Calculated properties

* Al4 Rh3 in R-3m, rhombohedral: r2SCAN+D4 bulk elastic modulus 178 GPa
* Li2 Se3 Sn1 in Cc, monoclinic: r2SCANh magnetic moment per atom 0.00 μB per atom
* Cd1 Ga1 Tb1 in P-62m, hexagonal: r2SCAN, with independent particles k_film(193 nm) 2.12, film n at 193 nm 1.09
* MnCoB3 in Cmcm: r2SCAN, with independent particles k_film(365 nm) 2.32, film n at 365 nm 2.41
* AgRhTe4 in P2/m: r2SCAN, with independent particles k_film(193 nm) 1.53, film n at 193 nm 1.61
* In1 Sb1 Se1 in Pnma, orthorhombic: r2SCAN+rVV10 V/N 29.5 Å³ per atom
* Cu1 In1 Mn1 Se3 in P-4, tetragonal: r2SCAN+rVV10 largest local moment 4.21 μB, saturation magnetization 0.00 T, ferromagnetic stabilization energy relative to the lowest competing magnetic order -82 meV per magnetic atom
* Ag2SO4 (silver(I) sulfate) in Fd-3m, cubic: DFT-r2SCAN V/N 12.5 Å³ per atom; vs expt.: Ag2SO4 (Fddd): volume = 13.40 Å³/atom (diffraction)
* Li4IrO4 in I4/m: DFT-r2SCAN bulk elastic modulus 66 GPa
* PbAl2O4 (lead aluminate) in Ama2, orthorhombic: r2SCAN0 high-frequency dielectric constant 3.23, lowest optical phonon frequency ω_opt(Γ) 55 cm^-1, maximum phonon frequency ω_max at Γ (with NAC) 978 cm^-1
* Ca1 Mo5 O8 in P21/c, monoclinic: G0W0 from r2SCAN calculated difference between the direct and fundamental G0W0 band gaps without excitonic effects 0.00 eV
* SrCa2CdO4 in Cmmm: HSEsol formation enthalpy -2.52 eV/atom